{"compound": "BiGaPd2Hf2", "space_group": "I-42d", "method": "r2SCAN shifted to the HSE06 gap", "long-wavelength index of refraction": 4.43, "electronic dielectric constant": 19.6, "refractive index at 589 nm": 5.12, "long-wavelength Δn": 0.025, "birefringence value (Δn) at λ = 589 nm": 0.420, "lowest photon energy with direct absorption coefficient α_dir ≥ 1 μm⁻¹ [eV]": 1.11}
{"compound": "C12H12O3", "space_group": "P-1", "method": "r2SCAN+rVV10 shifted to the HSE06 gap", "long-wavelength index of refraction": 1.83, "electronic dielectric constant": 3.36, "refractive index at 589 nm": 1.93, "long-wavelength Δn": 0.553, "birefringence value (Δn) at λ = 589 nm": 0.718, "Abbe number": 9.1}
{"compound": "Rb2SeOF4", "space_group": "Cmcm", "method": "r2SCAN shifted to the HSE06 gap", "long-wavelength index of refraction": 1.58, "electronic dielectric constant": 2.49, "refractive index at 589 nm": 1.59, "long-wavelength Δn": 0.065, "birefringence value (Δn) at λ = 589 nm": 0.070, "Abbe number": 48}
{"compound": "Se2S", "space_group": "C2", "method": "r2SCAN+rVV10 shifted to the HSE06 gap", "long-wavelength index of refraction": 2.84, "electronic dielectric constant": 8.06, "refractive index at 589 nm": 3.29, "long-wavelength Δn": 0.674, "birefringence value (Δn) at λ = 589 nm": 0.826, "lowest photon energy with direct absorption coefficient α_dir ≥ 1 μm⁻¹ [eV]": 2.26}
{"compound": "CaBaK2Sb2", "space_group": "Pmc2_1", "method": "r2SCAN+rVV10 shifted to the HSE06 gap", "long-wavelength index of refraction": 2.65, "electronic dielectric constant": 7.00, "refractive index at 589 nm": 3.36, "long-wavelength Δn": 0.061, "birefringence value (Δn) at λ = 589 nm": 0.140, "lowest photon energy with direct absorption coefficient α_dir ≥ 1 μm⁻¹ [eV]": 1.85}
{"compound": "MgInAlO4", "space_group": "P4122", "method": "r2SCAN shifted to the HSE06 gap", "long-wavelength index of refraction": 1.79, "electronic dielectric constant": 3.22, "refractive index at 589 nm": 1.82, "long-wavelength Δn": 0.002, "birefringence value (Δn) at λ = 589 nm": 0.002, "Abbe number": 46}
{"compound": "Be4SrLi2O6", "space_group": "P4/ncc", "method": "r2SCAN shifted to the HSE06 gap", "long-wavelength index of refraction": 1.69, "electronic dielectric constant": 2.86, "refractive index at 589 nm": 1.71, "long-wavelength Δn": 0.002, "birefringence value (Δn) at λ = 589 nm": 0.002, "Abbe number": 71}
{"compound": "KIO3", "space_group": "R3", "method": "r2SCAN shifted to the HSE06 gap", "long-wavelength index of refraction": 1.86, "electronic dielectric constant": 3.47, "refractive index at 589 nm": 1.91, "long-wavelength Δn": 0.169, "birefringence value (Δn) at λ = 589 nm": 0.193, "Abbe number": 23, "measured": "KIO3 (P1): refractive index 1.8317 (at 589 nm, middle principal value)"}
{"compound": "Tl2PtS2", "space_group": "Pbam", "method": "r2SCAN shifted to the HSE06 gap", "long-wavelength index of refraction": 3.50, "electronic dielectric constant": 12.2, "refractive index at 589 nm": 4.37, "long-wavelength Δn": 0.363, "birefringence value (Δn) at λ = 589 nm": 1.106, "lowest photon energy with direct absorption coefficient α_dir ≥ 1 μm⁻¹ [eV]": 1.35}
{"compound": "CsBaErO3", "space_group": "Cmcm", "method": "r2SCAN shifted to the HSE06 gap", "long-wavelength index of refraction": 1.85, "electronic dielectric constant": 3.42, "refractive index at 589 nm": 1.89, "long-wavelength Δn": 0.039, "birefringence value (Δn) at λ = 589 nm": 0.042, "Abbe number": 34}
{"compound": "KHg(CN)2Cl·H2O", "space_group": "Pnma", "method": "r2SCAN+rVV10 shifted to the HSE06 gap", "long-wavelength index of refraction": 1.70, "electronic dielectric constant": 2.89, "refractive index at 589 nm": 1.73, "long-wavelength Δn": 0.154, "birefringence value (Δn) at λ = 589 nm": 0.150, "Abbe number": 30}
{"compound": "MoBr6", "space_group": "R-3", "method": "r2SCAN+rVV10 shifted to the HSE06 gap", "long-wavelength index of refraction": 3.68, "electronic dielectric constant": 13.5, "refractive index at 589 nm": 1.83, "long-wavelength Δn": 0.317, "birefringence value (Δn) at λ = 589 nm": 0.354, "lowest photon energy with direct absorption coefficient α_dir ≥ 1 μm⁻¹ [eV]": 0.81}
{"compound": "sodium tetrafluorobromate (NaBrF4)", "space_group": "I4/mcm", "method": "r2SCAN shifted to the HSE06 gap", "long-wavelength index of refraction": 1.67, "electronic dielectric constant": 2.79, "refractive index at 589 nm": 1.70, "long-wavelength Δn": 0.207, "birefringence value (Δn) at λ = 589 nm": 0.222, "Abbe number": 32}
{"compound": "NpTlRb2O6", "space_group": "I4/mmm", "method": "r2SCAN shifted to the HSE06 gap with spin–orbit coupling", "long-wavelength index of refraction": 2.06, "electronic dielectric constant": 4.23, "refractive index at 589 nm": 2.14, "long-wavelength Δn": 0.059, "birefringence value (Δn) at λ = 589 nm": 0.084, "lowest photon energy with direct absorption coefficient α_dir ≥ 1 μm⁻¹ [eV]": 3.16}
{"compound": "In5FrS8", "space_group": "C2/m", "method": "r2SCAN shifted to the HSE06 gap", "long-wavelength index of refraction": 2.52, "electronic dielectric constant": 6.38, "refractive index at 589 nm": 2.74, "long-wavelength Δn": 0.017, "birefringence value (Δn) at λ = 589 nm": 0.042, "lowest photon energy with direct absorption coefficient α_dir ≥ 1 μm⁻¹ [eV]": 2.61}
{"compound": "PtLi2K3F9", "space_group": "P-3m1", "method": "r2SCAN shifted to the HSE06 gap", "long-wavelength index of refraction": 1.52, "electronic dielectric constant": 2.32, "refractive index at 589 nm": 1.54, "long-wavelength Δn": 0.011, "birefringence value (Δn) at λ = 589 nm": 0.013, "Abbe number": 54}
{"compound": "MnAg2F6", "space_group": "P-3", "method": "r2SCAN+U shifted to the HSE06 gap", "long-wavelength index of refraction": 1.93, "electronic dielectric constant": 3.72, "refractive index at 589 nm": 2.07, "long-wavelength Δn": 0.023, "birefringence value (Δn) at λ = 589 nm": 0.036, "Abbe number": 6.4}
{"compound": "Nb2NiTe2O10", "space_group": "P-1", "method": "r2SCAN+U shifted to the HSE06 gap", "long-wavelength index of refraction": 2.20, "electronic dielectric constant": 4.86, "refractive index at 589 nm": 2.27, "long-wavelength Δn": 0.176, "birefringence value (Δn) at λ = 589 nm": 0.197, "Abbe number": 24}
{"compound": "C8H20Cu4N2O18P4", "space_group": "P-1", "method": "r2SCAN+rVV10 shifted to the HSE06 gap", "long-wavelength index of refraction": 1.66, "electronic dielectric constant": 2.76, "refractive index at 589 nm": 1.68, "long-wavelength Δn": 0.100, "birefringence value (Δn) at λ = 589 nm": 0.110, "Abbe number": 39}
{"compound": "C15H12CdN4O4", "space_group": "P-1", "method": "r2SCAN+rVV10 shifted to the HSE06 gap", "long-wavelength index of refraction": 1.76, "electronic dielectric constant": 3.10, "refractive index at 589 nm": 1.80, "long-wavelength Δn": 0.156, "birefringence value (Δn) at λ = 589 nm": 0.175, "Abbe number": 26}
{"compound": "Mo2Ba4Na2O11", "space_group": "Amm2", "method": "r2SCAN shifted to the HSE06 gap", "long-wavelength index of refraction": 2.03, "electronic dielectric constant": 4.13, "refractive index at 589 nm": 2.10, "long-wavelength Δn": 0.065, "birefringence value (Δn) at λ = 589 nm": 0.082, "Abbe number": 22}
{"compound": "Pb5Zr3Ti2O15", "space_group": "R3m", "method": "r2SCAN shifted to the HSE06 gap", "long-wavelength index of refraction": 2.35, "electronic dielectric constant": 5.54, "refractive index at 589 nm": 2.44, "long-wavelength Δn": 0.060, "birefringence value (Δn) at λ = 589 nm": 0.073, "Abbe number": 21, "measured": "PbZr0.6Ti0.4O3 (alloy, R3m): refractive index 2.45 (film, at 800 nm, ellipsometry)"}
{"compound": "A-type neodymium oxide", "method": "r2SCAN shifted to the HSE06 gap", "long-wavelength index of refraction": 2.03, "electronic dielectric constant": 4.11, "refractive index at 589 nm": 2.07, "long-wavelength Δn": 0.031, "birefringence value (Δn) at λ = 589 nm": 0.032, "Abbe number": 40, "measured": "refractive index 1.95 (at 2000 nm)"}
{"compound": "Cs2YNpSe4", "space_group": "P2/m", "method": "r2SCAN+rVV10 shifted to the HSE06 gap", "long-wavelength index of refraction": 2.32, "electronic dielectric constant": 5.39, "refractive index at 589 nm": 2.58, "long-wavelength Δn": 0.231, "birefringence value (Δn) at λ = 589 nm": 0.370, "lowest photon energy with direct absorption coefficient α_dir ≥ 1 μm⁻¹ [eV]": 1.61}
{"compound": "SrTe", "space_group": "P63/mmc", "method": "r2SCAN+rVV10 shifted to the HSE06 gap", "long-wavelength index of refraction": 2.31, "electronic dielectric constant": 5.34, "refractive index at 589 nm": 2.47, "long-wavelength Δn": 0.032, "birefringence value (Δn) at λ = 589 nm": 0.026, "Abbe number": 10, "measured": "SrTe (Fm-3m): refractive index 2.41 (at 589 nm)"}
{"compound": "NiTaO9P2", "space_group": "Pnma", "method": "r2SCAN+U shifted to the HSE06 gap", "long-wavelength index of refraction": 1.91, "electronic dielectric constant": 3.63, "refractive index at 589 nm": 1.95, "long-wavelength Δn": 0.250, "birefringence value (Δn) at λ = 589 nm": 0.445, "lowest photon energy with direct absorption coefficient α_dir ≥ 1 μm⁻¹ [eV]": 1.35}
{"compound": "MoYbSr2O6", "space_group": "P2_1/c", "method": "r2SCAN+U shifted to the HSE06 gap", "long-wavelength index of refraction": 2.47, "electronic dielectric constant": 6.10, "refractive index at 589 nm": 1.93, "long-wavelength Δn": 0.229, "birefringence value (Δn) at λ = 589 nm": 0.400, "lowest photon energy with direct absorption coefficient α_dir ≥ 1 μm⁻¹ [eV]": 1.35}
{"compound": "ZnIn2Te2Se2", "space_group": "P1", "method": "r2SCAN+rVV10 shifted to the HSE06 gap", "long-wavelength index of refraction": 2.80, "electronic dielectric constant": 7.83, "refractive index at 589 nm": 3.23, "long-wavelength Δn": 0.095, "birefringence value (Δn) at λ = 589 nm": 0.090, "lowest photon energy with direct absorption coefficient α_dir ≥ 1 μm⁻¹ [eV]": 1.77}
{"compound": "CsSbSiS4", "space_group": "P2_1/m", "method": "r2SCAN+rVV10 shifted to the HSE06 gap", "long-wavelength index of refraction": 2.38, "electronic dielectric constant": 5.66, "refractive index at 589 nm": 2.56, "long-wavelength Δn": 0.076, "birefringence value (Δn) at λ = 589 nm": 0.112, "lowest photon energy with direct absorption coefficient α_dir ≥ 1 μm⁻¹ [eV]": 2.68}
{"compound": "PbK2Cl4F2", "space_group": "C2/m", "method": "r2SCAN+rVV10 shifted to the HSE06 gap", "long-wavelength index of refraction": 1.74, "electronic dielectric constant": 3.01, "refractive index at 589 nm": 1.78, "long-wavelength Δn": 0.146, "birefringence value (Δn) at λ = 589 nm": 0.179, "Abbe number": 20}
{"compound": "orthorhombic yttrium molybdate", "space_group": "Pbcn", "method": "r2SCAN shifted to the HSE06 gap", "long-wavelength index of refraction": 1.76, "electronic dielectric constant": 3.10, "refractive index at 589 nm": 1.80, "long-wavelength Δn": 0.006, "birefringence value (Δn) at λ = 589 nm": 0.007, "Abbe number": 29, "measured": "Y2Mo3O12 (phase not stated): refractive index 2.031 (at 589 nm)"}
{"compound": "V5Nd4Si4O22", "space_group": "P-1", "method": "r2SCAN+U shifted to the HSE06 gap", "long-wavelength index of refraction": 2.32, "electronic dielectric constant": 5.39, "refractive index at 589 nm": 1.87, "long-wavelength Δn": 0.587, "birefringence value (Δn) at λ = 589 nm": 0.307, "lowest photon energy with direct absorption coefficient α_dir ≥ 1 μm⁻¹ [eV]": 1.28}